{"compound": "NaLiTa2O6", "space_group": "Fm-3m", "system": "at 2.5 GPa", "method": "PBE0@PBE", "calculated smallest direct gap [eV]": 4.823}
{"compound": "W3MoO12", "space_group": "P4", "method": "PBE0@PBE", "calculated smallest direct gap [eV]": 3.026}
{"compound": "trigonal AlInNSb", "space_group": "P3m1", "system": "+1% [0001] uniaxial strain", "method": "r2SCAN+SOC", "density of states within about 0.2 eV of the Fermi energy [states/eV per atom]": 0.173, "strain-induced change in total energy [meV per atom]": 1.012, "axial stress under uniaxial loading (tensile positive) [GPa]": 1.323}
{"compound": "BiSnSbTe4", "system": "isolated sheet", "method": "SevenNet-0 (machine-learned potential)", "E_form [eV/atom]": -0.3}
{"compound": "trigonal MgPb2SeTe2", "space_group": "P3m1", "system": "under 3 GPa", "method": "HSE06 hybrid DFT", "calculated smallest direct gap [eV]": 0.985}
{"compound": "cubic AlF3", "space_group": "Pm-3m", "system": "(001) in-plane biaxial strain of +2%", "method": "r2SCAN+D3(BJ)", "strain-induced change in total energy [meV per atom]": 8.903, "average in-plane normal stress (+ tensile, − compressive) [GPa]": 6.144}
{"compound": "Sr2TiFeO6", "space_group": "P4/mmm", "method": "GGA-PBE", "remark": "doubtful: it includes the strain energy of another functional's geometry", "E_form [eV/atom]": -2.6}
{"compound": "tetragonal ordered GeZr0.5Ti0.5O3", "space_group": "P4mm", "method": "r2SCAN meta-GGA", "electron effective mass [m_e]": 0.44}
{"compound": "monoclinic AlSc5N6", "space_group": "P2/m", "system": "-1% [001] uniaxial strain", "method": "GGA-PBEsol", "V/N [Å³/atom]": 11}
{"compound": "ordered InTe0.25S0.25Se0.5", "system": "isolated sheet", "method": "MACE-MPA-0 (machine-learned potential)", "remark": "without LO-TO splitting", "highest optical phonon frequency at Γ [cm-1]": 245}
{"compound": "rhombohedral InTiO3", "space_group": "R3c", "method": "DFT-LDA", "V/N [Å³/atom]": 11}
{"compound": "α-BiB3O6", "method": "GGA-PBE", "a-axis length [Å]": 6.885, "c [Å]": 6.697, "volumetric mass density [g/cc]": 4.513, "nearest-neighbor distance averaged over all atoms [Å]": 1.457, "β (conventional cell) [deg]": 105.1, "minimum distance from B to its nearest neighbors [Å]": 1.345, "measured": "a = 7.116, b = 4.993, c = 6.508 Å (monoclinic, crystal structure from earlier work, on the paper's own axes), density = 4.9 g/cm³"}
{"compound": "tetragonal InPt6Sb", "space_group": "P4/mmm", "method": "PET-MAD-S 1.6 (machine-learned potential)", "VRH shear modulus G [GPa]": 55.14, "Hill Young's modulus EH [GPa]": 149.5, "stiffness matrix element C11 [GPa]": 229.9, "stiffness matrix element C12 [GPa]": 145.8, "stiffness matrix element C13 [GPa]": 142.9, "stiffness matrix element C33 [GPa]": 228.4}
{"compound": "orthorhombic AlAuTeSe", "space_group": "Pmm2", "method": "PBE+D3(BJ)", "remark": "without LO-TO splitting", "highest optical phonon frequency at Γ [cm-1]": 283}
{"compound": "trigonal PbCd5Se6", "space_group": "P-3m1", "method": "PBE+D3", "calculated band-gap energy [eV]": 0.0}
{"compound": "rhombohedral In2Co3Te2", "space_group": "R-3m", "system": "ferromagnetic", "method": "r2SCAN meta-GGA", "remark": "doubtful", "V/N [Å³/atom]": 20}
{"compound": "WNbS4", "system": "isolated sheet, +0.8% in-plane biaxial strain", "method": "GGA-PBEsol", "WF [eV]": 6.1}
{"compound": "trigonal NiCoRuSi6", "space_group": "P3m1", "method": "GGA-PBE", "density of states within about 0.2 eV of the Fermi energy [states/eV per atom]": 0.371}
{"compound": "trigonal ZnSiN2", "space_group": "P3m1", "method": "PET-MAD-S 1.6 (machine-learned potential)", "E_form [eV/atom]": -0.7}
{"compound": "orthorhombic VHfO4", "space_group": "Pmc2_1", "system": "+0.5% [001] uniaxial strain", "method": "r2SCAN meta-GGA", "calculated band-gap energy [eV]": 0.0}
{"compound": "orthorhombic Ru3Pt2CoFe2", "space_group": "Pmm2", "method": "PET-OMat-S (machine-learned potential)", "incompressibility [GPa]": 149}
{"compound": "BSb", "system": "isolated sheet, +2.4% in-plane biaxial strain", "method": "HSE06 hybrid DFT", "EA [eV]": 4.2}
{"compound": "TiTaSiGe", "space_group": "Pmmm", "system": "-3% biaxial strain in the (010) plane", "method": "WC", "V/N [Å³/atom]": 15}
{"compound": "CuAu-ordered Ga0.5Al0.5N", "method": "GGA-PBEsol", "stiffness matrix element C13 [GPa]": 152.8, "stiffness matrix element C33 [GPa]": 275.4, "stiffness matrix element C44 [GPa]": 163.2, "Poisson's ratio (Voigt–Reuss–Hill average)": 0.259, "HV (empirical estimate) [GPa]": 16.92, "speed of sound (longitudinal, polycrystalline) [km/s]": 8.524}
{"compound": "orthorhombic Re3B", "space_group": "Cmcm", "method": "r2SCAN meta-GGA", "a-axis length [Å]": 2.900, "b-axis lattice constant [Å]": 9.352, "c [Å]": 7.282, "volumetric mass density [g/cc]": 19.15, "nearest-neighbor distance averaged over all atoms [Å]": 2.230, "minimum distance from B to its nearest neighbors [Å]": 2.215, "measured": "a = 2.89, b = 9.313, c = 7.258 Å (diffraction, on the paper's own axes), density = 19.355 g/cm³ (X-ray)"}
{"compound": "trigonal HgCd2SeTe2", "space_group": "P3m1", "method": "WC", "E_form [eV/atom]": -0.3}
{"compound": "hexagonal AlBNP", "space_group": "P-6m2", "method": "r2SCAN0", "remark": "doubtful: the k-mesh, or the interpolation on it, may be too coarse", "calculated smallest direct gap [eV]": 2.058}
{"compound": "bcc Fe", "space_group": "Im-3m", "system": "-1.2% [001] uniaxial strain", "method": "EAM (force field)", "V/N [Å³/atom]": 12, "measured": "unstrained Fe (Im-3m): volume = 11.78 Å³/atom (298 K, diffraction)"}
{"compound": "Ge2SiC", "space_group": "Cm", "method": "GGA-PBEsol", "E_form [eV/atom]": 0.5}
{"compound": "orthorhombic ordered Ga0.4Al0.6Sb", "space_group": "Imm2", "system": "(100) in-plane biaxial strain of -1.5%", "method": "r2SCAN meta-GGA", "calculated smallest direct gap [eV]": 1.209}
{"compound": "monoclinic ZnMg6O7", "space_group": "C2/m", "system": "(100) in-plane biaxial strain of -0.5%", "method": "rigid-ion Morse (force field)", "V/N [Å³/atom]": 9}
{"compound": "tetragonal Ga8CoZr2", "space_group": "P4/mmm", "method": "GGA-PBE", "E_form [eV/atom]": -0.4}